Simulation summary

| Crystal | Space group | System | Theory | Remark | Net moment [μB per atom] | measured |
|---|---|---|---|---|---|---|
| L10-ordered FePt | - | - | WC | not the ground state | 0.0 | net moment = 1.7 μB/atom |
| Ge₂LaMnTi | #119 | - | LDA | - | 0.3 | - |
| Co₅Cu₃ | #25 | lattice fixed to that of Rh₃Co₅ | PBEsol | - | 1.1 | - |
| IrMn₃RhSe₈ | #8 | at a pressure of 4 GPa | PBEsol | not the ground state | 0.6 | - |
| gamma-nickel orthosilicate | - | (001)-plane biaxial strain: +2% | PBEsol | - | 0.6 | - |
| Ba2LaRuO6 | R-3 | +1.6% uniaxial strain along [1-100] | vdW-DF2 | - | 0.3 | - |
| AlCoNi₆ | #123 | - | PBEsol | - | 0.5 | - |
| CuMnZrS4 | Imma | - | r²SCAN | - | 0.6 | - |
| Ca₂O₈V₃ | #12 | (001)-plane biaxial strain: -0.75% | PBEsol | - | 0.2 | - |
| CrLiS₂ | #164 | lattice fixed to that of LiCrSe₂ | LDA | - | 0.8 | - |
| AlFe₃V₂ | #123 | - | WC | - | 0.1 | - |
| Al₄MnNi₅ | #123 | - | PBEsol | - | 0.4 | - |
| C₂Cr | #191 | lattice fixed to that of CrB₂ | PBEsol | - | 0.6 | - |
| MnFeGe2 | P4/mmm | -2.25% biaxial strain in the (100) plane | N12 | doubtful: the cell isn't fully relaxed | 0.1 | - |
| NaCl-type erbium phosphide | - | (110)-plane biaxial strain: +3.6% | PBEsol | not the ground state | 1.4 | - |
| Ti2FeIr2PdZnGa | I212121 | -1.2% uniaxial strain along [100] | HSE06 | - | 0.2 | - |
| Mn₃RuSi₄Y₂ | #115 | - | HISS | - | 1.2 | - |
| Ag₂F₈RhSr | #119 | at a pressure of 2 GPa | PBEsol | - | 0.1 | - |
| HfZrMoTiO8 | P222 | -0.8% uniaxial strain along [010] | vdW-DF-cx | - | 0.2 | - |
| Co₂Cu₃Mo₃ | #155 | lattice fixed to that of Mo₃Rh₂Cu₃ | r²SCAN | - | 0.3 | - |
| Co₃Ni | #139 | at a pressure of 2 GPa | rMS-RPBEl | - | 1.5 | - |
| Al₂CLa₂Mn₂ | #12 | - | r²SCAN | - | 0.8 | - |
| L12 Pd₃V | - | (001)-plane biaxial strain: -1% | PBEsol+SOC | - | 0.3 | - |
| CrO₂V | #166 | ↑↑↓ spin order | HSE06 | - | 0.3 | - |
| Co₄Cr₃Fe | #139 | (001)-plane biaxial strain: -1.5% | r²SCAN | doubtful | 0.0 | - |
| LiSe₂Sm | #166 | - | mBEEF | - | 1.2 | - |
| CoCu₂IrNi₂ | #12 | lattice fixed to that of CoIrPt₂Cu₂ | PBEsol+SOC | - | 0.5 | - |
| YMnFeGe2 | I-4m2 | +1.5% biaxial strain in the (001) plane | PBEsol | - | 0.6 | - |
| CoCu₄Pt₃ | #12 | - | HSE06 | - | 0.3 | - |
| AlCu₂Fe₄Hf₄In₃Rh₂ | #42 | (001)-plane biaxial strain: +0.5% | PBEsol | - | 0.0 | - |
| CaCrO2 | P4/mmm | - | PBEsol | not the ground state | 0.7 | - |
| CrPt5 | P4/mmm | - | PBEsol+SOC | - | 0.1 | - |